Simulation summary

PBE+D3(BJ) gives a two-dimensional structure of BiSbTe3 (P21/m) (layer number N = 1) a ΔHf of -0.09 eV atom⁻¹. optB86b-vdW gives lead telluride (PbTe) (P63/mmc) (remark: doubtful: it includes the strain energy of another functional's geometry) a ΔHf of -0.36 eV atom⁻¹. Experimentally, PbTe (Fm-3m) has a formation enthalpy of -70.6 kJ/mol, or -0.366 eV per atom (at 298 K). PET-MAD-S 1.6+D3(BJ) (machine-learned potential) predicts that Al3GaPN3 (P63mc) has a ΔHf of -1.07 eV atom⁻¹. PBE+D3(BJ) predicts that Al4B4N4Sb3As (P-6m2) has a ΔHf of 0.23 eV atom⁻¹. PBE gives TaWMo2Ge4Si4 (Imm2) a ΔHf of -0.22 eV atom⁻¹. WC predicts that ordered Al0.75Ga0.25Te0.75Se0.25 (Immm) has a ΔHf of -0.34 eV atom⁻¹. PBE predicts that SnGe2Te3 (Cm) has a ΔHf of -0.14 eV atom⁻¹. SevenNet-0 (machine-learned potential) predicts that MoFe2B4 (Immm) has a ΔHf of -0.45 eV atom⁻¹.